First-principles data

Sn3S2Se in Immm, -1% biaxial strain in the (100) plane
functional: PET-OMAD-S (machine-learned potential)
V/N: 24.2 Å³/atom

GeTi3O8 in R3m, no. 160, biaxial ε_∥ = +2.4%, (0001) plane
functional: DFT-LDA
V/N: 23.1 Å³/atom

MnZn3SeTe3 in Amm2, no. 38, external pressure of 4 GPa
functional: DFT-LDA
magnetic moment: 0.62 μB/atom

rutile TiO2 in P42/mnm, no. 136
functional: GW (G0W0 from PBE)
calculated energy gap: 3.10 eV
measured: band gap = 3.0 eV (rutile)

zinc-blende SiGe in F-43m, +1% biaxial strain in the (001) plane, other dimensions held
functional: DFT-LDA
remark: without LO-TO splitting
maximum zone-center phonon frequency (no LO-TO splitting): 404 1/cm
measured: Si0.5Ge0.5 (diamond-type random alloy, Fd-3m): highest zone-centre phonon = 490 cm⁻¹ (film, 300 K, Raman scattering)

ordered Hg0.5Zn0.5S in P63mc, no. 186
functional: GLLB-SC
average electron effective mass: 0.12 m_e

FeCoPtNi in Pmmm
functional: PET-OMat-S (machine-learned potential)
K_0: 178 GPa

CoCuSi2 in Pmc21, no. 26, biaxial ε_∥ = +2.25%, (001) plane
functional: GGA-PBE
density of states N(E) averaged over approximately E_F ± 0.2 eV: 0.326 states/eV per atom